- MgZn4SSe4 (#160): PET-OMat-S+D3(BJ) (machine-learned potential) shear modulus (Hill average) 24.56 GPa, Young's modulus (Hill average) 65.03 GPa, elastic constant C11 101.6 GPa, elastic constant C12 43.66 GPa, elastic constant C13 37.39 GPa, elastic constant C33 113.1 GPa
- BaMg2N2 (P2/m): PET-OMAD-S (machine-learned potential) shear modulus (Hill average) 41.71 GPa, Young's modulus (Hill average) 102.8 GPa, Poisson's ratio (Hill average) 0.232, longitudinal speed of sound in a polycrystal 5.504 km/s, transverse speed of sound in a polycrystal 3.250 km/s, elastic Debye temperature 409.1 K
- CoNiGeSi (#26): SevenNet-l3i5 (machine-learned potential) (remark: doubtful: it relaxed to a cell whose proportions differ from the given one's by over 8%) shear modulus (Hill average) 44.80 GPa, Young's modulus (Hill average) 122.4 GPa, Poisson's ratio (Hill average) 0.366, longitudinal speed of sound in a polycrystal 5.423 km/s, transverse speed of sound in a polycrystal 2.496 km/s, elastic Debye temperature 359.7 K
- Ni7PtGeSi3 (#6): PET-OMat-S (machine-learned potential) shear modulus (Hill average) 40.68 GPa, Young's modulus (Hill average) 112.9 GPa, highest zone-centre vibration of the computed cell 411.3 cm⁻¹, Poisson's ratio (Hill average) 0.388, longitudinal speed of sound in a polycrystal 4.972 km/s, transverse speed of sound in a polycrystal 2.131 km/s
- ordered GeTe0.5Se0.5 (#6): PET-OMAD-S (machine-learned potential) shear modulus (Hill average) 24.09 GPa, Young's modulus (Hill average) 60.74 GPa, energy of mixing from GeTe and GeSe in the R3m structure 21.92 meV/atom, Poisson's ratio (Hill average) 0.261, longitudinal speed of sound in a polycrystal 3.544 km/s, transverse speed of sound in a polycrystal 2.017 km/s
- TiS3 (#11): PBE+D3(BJ) shear modulus (Hill average) 28.26 GPa, Young's modulus (Hill average) 70.51 GPa, Poisson's ratio (Hill average) 0.248
- AlInGa4P3As3 (#1): GFN1-xTB (tight binding) shear modulus (Hill average) 31.51 GPa, Young's modulus (Hill average) 81.53 GPa, highest zone-centre vibration of the computed cell 377.5 cm⁻¹, Poisson's ratio (Hill average) 0.294, Vickers hardness (empirical estimate) 4.758 GPa, longitudinal speed of sound in a polycrystal 4.941 km/s
- Mg6SbPAs2 (#42): GGA-PBEsol shear modulus (Hill average) 25.73 GPa, Young's modulus (Hill average) 65.12 GPa, highest zone-centre vibration of the computed cell 348.1 cm⁻¹, energy of mixing from Mg3PAs and Mg3SbAs in the Pm structure -4.175 meV/atom, Poisson's ratio (Hill average) 0.265, longitudinal speed of sound in a polycrystal 5.127 km/s
- Hf2NbMo3N6 (#189): PET-OMat-S (machine-learned potential) shear modulus (Hill average) 186.7 GPa, Young's modulus (Hill average) 467.0 GPa, highest zone-centre vibration of the computed cell 595.6 cm⁻¹, energy of mixing from NbMoN2 and HfMoN2 in the P-6m2 structure -18.57 meV/atom, Poisson's ratio (Hill average) 0.251, longitudinal speed of sound in a polycrystal 7.311 km/s
- Pd2Au3 (#12): PET-OMat-S (machine-learned potential) shear modulus (Hill average) 31.95 GPa, Young's modulus (Hill average) 89.48 GPa
- TiNiCuZn (#99): PET-OMat-S (machine-learned potential) shear modulus (Hill average) 37.82 GPa, Young's modulus (Hill average) 103.2 GPa, elastic constant C11 143.5 GPa, elastic constant C12 129.6 GPa, elastic constant C13 107.2 GPa, elastic constant C33 162.9 GPa
- beta-Sn3N4: GGA-PBEsol shear modulus (Hill average) 31.38 GPa, Young's modulus (Hill average) 86.27 GPa, elastic constant C11 142.8 GPa, elastic constant C12 108.9 GPa, elastic constant C13 71.42 GPa, elastic constant C33 257.8 GPa; vs expt.: Sn3N4 (γ, spinel, Fd-3m): shear modulus = 64 GPa (nanoindentation)
- ordered TaAs0.75P0.25 (#5): PET-OMAD-S (machine-learned potential) shear modulus (Hill average) 94.89 GPa, Young's modulus (Hill average) 243.3 GPa, highest zone-centre vibration of the computed cell 365.1 cm⁻¹, energy of mixing from TaAs and TaP in the I41md structure 9.367 meV/atom, Poisson's ratio (Hill average) 0.282, longitudinal speed of sound in a polycrystal 5.060 km/s
- In5P3AsSb (#160): PET-MAD-S 1.6 (machine-learned potential) shear modulus (Hill average) 26.02 GPa, Young's modulus (Hill average) 67.89 GPa, elastic constant C11 96.65 GPa, elastic constant C12 40.00 GPa, elastic constant C13 34.83 GPa, elastic constant C33 108.2 GPa
- Sc2GaAlO6 (#8): MACE-MPA-0 (machine-learned potential) shear modulus (Hill average) 59.29 GPa, Young's modulus (Hill average) 156.7 GPa, Poisson's ratio (Hill average) 0.322
- MgSiO3 (#12): MACE-MPA-0 (machine-learned potential) shear modulus (Hill average) 80.36 GPa, Young's modulus (Hill average) 198.1 GPa, Poisson's ratio (Hill average) 0.233, longitudinal speed of sound in a polycrystal 8.492 km/s, transverse speed of sound in a polycrystal 5.011 km/s, elastic Debye temperature 756.9 K; vs expt.: MgSiO3 (Pbca): Poisson's ratio = 0.215 (295 K, Voigt-Reuss-Hill average of measured elastic constants); MgSiO3 (enstatite, Pbca): Debye temperature = 719 K; MgSiO3 (orthorhombic): shear modulus = 75.67 GPa (single crystal, 298 K, Hill average from single-crystal elastic constants, Brillouin scattering); MgSiO3 (perovskite, Pnma): longitudinal speed of sound = 10.86 km/s (298 K, ultrasonic), transverse speed of sound = 6.7 km/s (isotropic aggregate value); MgSiO3 (phase not stated): Young's modulus = 90 GPa (ceramic)
- Al2NP (#160): LDA shear modulus (Hill average) 50.27 GPa, Young's modulus (Hill average) 132.0 GPa, elastic constant C11 177.2 GPa, elastic constant C12 82.74 GPa, elastic constant C13 67.96 GPa
- ordered Mg0.25Zn0.75F2 (#71): GGA-PBEsol shear modulus (Hill average) 38.79 GPa, Young's modulus (Hill average) 104.1 GPa, highest zone-centre vibration of the computed cell 509.5 cm⁻¹, energy of mixing from MgF2 and ZnF2 in the P42/mnm structure 1.447 meV/atom, Poisson's ratio (Hill average) 0.341, longitudinal speed of sound in a polycrystal 5.988 km/s
- Lu2TaNbO8 (#3): MACE-MPA-0 (machine-learned potential) shear modulus (Hill average) 54.03 GPa, Young's modulus (Hill average) 139.6 GPa, Poisson's ratio (Hill average) 0.292, longitudinal speed of sound in a polycrystal 4.625 km/s, transverse speed of sound in a polycrystal 2.507 km/s, elastic Debye temperature 362.8 K
- Al5In3Ga2As10 (#6): PET-OMAD-S+D3(BJ) (machine-learned potential) shear modulus (Hill average) 31.31 GPa, Young's modulus (Hill average) 81.22 GPa, highest zone-centre vibration of the computed cell 373.9 cm⁻¹, energy of mixing from In4GaAs5 and Al4GaAs5 in the Cm structure 5.097 meV/atom, Poisson's ratio (Hill average) 0.297, Vickers hardness (empirical estimate) 4.727 GPa
- MgHg2ZnS4 (#25): GGA-PBEsol shear modulus (Hill average) 19.34 GPa, Young's modulus (Hill average) 52.69 GPa, Poisson's ratio (Hill average) 0.362
- Fe2NiO3 (#139): PET-OMat-S (machine-learned potential) shear modulus (Hill average) 42.64 GPa, Young's modulus (Hill average) 116.8 GPa, elastic constant C11 210.7 GPa, elastic constant C12 101.8 GPa, elastic constant C13 134.2 GPa, elastic constant C33 190.5 GPa
- Fe2Pd3Pt3 (#42): EAM (force field) shear modulus (Hill average) 65.22 GPa, Young's modulus (Hill average) 179.6 GPa, highest zone-centre vibration of the computed cell 229.6 cm⁻¹, energy of mixing from FePd3 and FePt3 in the Pmmm structure 17.59 meV/atom
- monoclinic LaNbO4: r²SCAN shear modulus (Hill average) 38.67 GPa, Young's modulus (Hill average) 103.0 GPa, Poisson's ratio (Hill average) 0.331, longitudinal speed of sound in a polycrystal 5.116 km/s, transverse speed of sound in a polycrystal 2.570 km/s, elastic Debye temperature 356.2 K